{"formula": "W2RuSi3", "sg": "P21", "xc": "DFT (r2SCAN)", "density [g/cm³]": 10.99, "decomposition energy ΔE_d (compound minus competing phases) [meV per atom]": 112, "E_coh per atom [eV per atom]": 6.31, "DOS(E_F) [per eV per atom]": 0.36}
{"formula": "cubic NiSnTe", "sg": "No. 198", "xc": "DFT (r2SCAN)", "volume per atom [Å³/atom]": 21.0}
{"formula": "CmSI", "sg": "Pmmn", "xc": "r²SCAN+rVV10", "maximum local magnetic moment [Bohr magnetons]": 6.68, "μ_0M_s [T]": 0.00, "lowest energy among non-FM spin configurations, referenced to FM [meV per magnetic atom]": -15}
{"formula": "monoclinic Rh₃V₂O₁₀", "sg": "No. 14", "xc": "DFT (r2SCAN)", "density [g/cm³]": 4.93, "decomposition energy ΔE_d (compound minus competing phases) [meV per atom]": 81, "E_coh per atom [eV per atom]": 5.20, "DOS(E_F) [per eV per atom]": 0.05}
{"formula": "TiGeRuO6", "sg": "P21", "xc": "DFT (r2SCAN)", "net magnetic moment μ [μ_B/atom]": 0.00}
{"formula": "Y4O5", "sg": "P-3m1", "xc": "DFT (r2SCAN)", "density [g/cm³]": 5.30, "decomposition energy ΔE_d (compound minus competing phases) [meV per atom]": 55, "E_coh per atom [eV per atom]": 6.94, "DOS(E_F) [per eV per atom]": 0.05}
{"formula": "orthorhombic Ga₃SbAs₂", "sg": "No. 20", "xc": "r²SCAN+rVV10", "density [g/cm³]": 5.46, "decomposition energy ΔE_d (compound minus competing phases) [meV per atom]": 22, "E_coh per atom [eV per atom]": 3.34}
{"formula": "tetragonal MnIrGa₂", "sg": "No. 139", "xc": "DFT (PBEsol)", "maximum local magnetic moment [Bohr magnetons]": 2.88, "μ_0M_s [T]": 0.00, "absolute spin polarisation at the Fermi level [%]": 0.00, "lowest energy among non-FM spin configurations, referenced to FM [meV per magnetic atom]": -172}
{"formula": "BaMnSbSe4", "sg": "Pnma", "xc": "DFT (r2SCAN)", "calculated smallest direct gap [eV]": 0.26}
{"formula": "monoclinic CoRuO₂(BO₃)", "sg": "No. 4", "xc": "r²SCAN+U", "volume per atom [Å³/atom]": 9.6}
{"formula": "orthorhombic rhodium ditelluride (RhTe₂)", "sg": "No. 62", "case": "ISPIN = 1", "xc": "r²SCAN+rVV10", "volume per atom [Å³/atom]": 24.2, "experimental value": "RhTe2 (Pa-3): volume = 22.27 Å³/atom (diffraction)"}
{"formula": "La3As4", "sg": "I4/mmm", "xc": "r²SCAN+rVV10", "ΔH_f [eV per atom]": -1.35}
{"formula": "orthorhombic ScIn₄N₅", "sg": "No. 36", "xc": "DFT (r2SCAN)", "volume per atom [Å³/atom]": 15.3}
{"formula": "cubic ScTi₃O₆", "sg": "No. 206", "case": "double counting: following, bands: r2scan, kelvin: 600", "xc": "r²SCAN+DMFT at 600 K", "smaller of the magnetic-ion shares of the valence and conduction band edge states in DMFT, taken as 0 when no gap exists or a wide band sets it [%]": 88}
{"formula": "monoclinic bismuth arsenide (BiAs)", "sg": "No. 12", "xc": "r²SCAN+rVV10", "K_0 [GPa]": 31}
{"formula": "MnRuO3(SO4)", "sg": "P-1", "xc": "HSE06+D3", "net magnetic moment μ [μ_B/atom]": 0.40}
{"formula": "hexagonal Be₂CON₂", "sg": "No. 186", "xc": "r²SCAN+rVV10", "ΔH_f [eV per atom]": -1.18}
{"formula": "LiGdHfO4", "sg": "Pnma", "xc": "DFT (r2SCAN)", "ΔH_f [eV per atom]": -3.45}
{"formula": "trigonal Ni₃HfO₅", "sg": "No. 143", "xc": "r²SCAN+U", "ΔH_f [eV per atom]": -2.05}
{"formula": "InAlNbSe5", "sg": "C2", "xc": "r²SCAN+rVV10", "net magnetic moment μ [μ_B/atom]": 0.00}
{"formula": "MgMnFeS3", "sg": "R3m", "xc": "r²SCAN+rVV10", "density [g/cm³]": 3.86, "E_coh per atom [eV per atom]": 4.30}
{"formula": "trigonal AgSbTeO₆", "sg": "No. 163", "case": "(0001) face, another termination", "xc": "DFT (r2SCAN)", "remark": "may be polar", "γ_surf [J m-2]": 0.66}
{"formula": "tetragonal LiFe₂Ga₄", "sg": "No. 123", "case": "(111) face", "xc": "DFT (r2SCAN)", "work function Φ [eV]": 4.08}
{"formula": "CsRbKAuPb3Sn", "sg": "P21/m", "xc": "G0W0 with spin-orbit coupling", "calculated energy band gap [eV]": 1.15}